First-principles data

PET-MAD-S 1.6 (machine-learned potential) predicts that orthorhombic calcium titanate (Pnma) (uniaxial [001] strain of +1%) has a volume of 11.2 Å³ per atom. When unstrained CaTiO3 (Pnma) is measured, the volume is 11.18 Å³/atom (diffraction).

PET-MAD-S 1.6 (machine-learned potential) predicts that Sn$_2$GeSeTe$_2$ (P3m1) ((0001) biaxial strain, ε = +0.5%) has a volume of 30.0 Å³ per atom.

PBE predicts that CsCl-type TiRu (at 4.5 GPa) has a volume of 14.3 Å³ per atom. Experimentally, TiRu (Pm-3m) at ambient pressure has a volume of 14.47 Å³/atom (diffraction).

LDA gives Na$_2$Au$_2$TeSe (P4mm) (at 0.5 GPa) a volume of 21.7 Å³ per atom.

SevenNet-l3i5 (machine-learned potential) predicts that TaWMo2Si8 (Cmm2) (at 3 GPa) has a volume of 13.7 Å³ per atom.

PBE predicts that Zr3TaCr2 (Fd-3m) has a volume of 18.5 Å³ per atom.

LDA predicts that NiFeSb (F-43m) (remark: not the ground state) has a volume of 15.6 Å³ per atom.

LDA gives AgIn$_2$Sn$_2$ (I4/mmm) (uniaxial [110] strain of -1%) a volume of 23.4 Å³ per atom.

PBEsol predicts that Pb$_3$Hg$_3$Zn$_2$Se$_8$ (Cmm2) has a volume of 30.4 Å³ per atom.

PBEsol predicts that HfZr$_2$TiO$_8$ (C222) (uniaxial [100] strain of -1%) has a volume of 13.4 Å³ per atom.

PBE predicts that Zn3Ge3Sb4F4 (Imm2) has a volume of 21.7 Å³ per atom.

PBEsol predicts that WZrSiGe (Pmm2) has a volume of 16.7 Å³ per atom.

LDA predicts that vacancy-ordered double perovskite cesium hexachloroplumbate(IV) (Fm$\bar{3}$m) (at 6 GPa) has a volume of 24.0 Å³ per atom. When Cs2PbCl6 (Fm-3m) at ambient pressure is measured, the volume is 31.39 Å³/atom (diffraction).

MACE-MPA-0+D3(BJ) (machine-learned potential) gives TiSnS$_4$ (P3m1) (at 1 GPa) a volume of 20.2 Å³ per atom.

PET-MAD-S 1.6 (machine-learned potential) gives AuCd$_4$ (Ccce) a volume of 22.6 Å³ per atom.

PBE gives lead zirconate (I4/m) a volume of 18.0 Å³ per atom. Experiment gives PbZrO3 (Pbam) a volume of 14.27 Å³/atom (100 K, diffraction).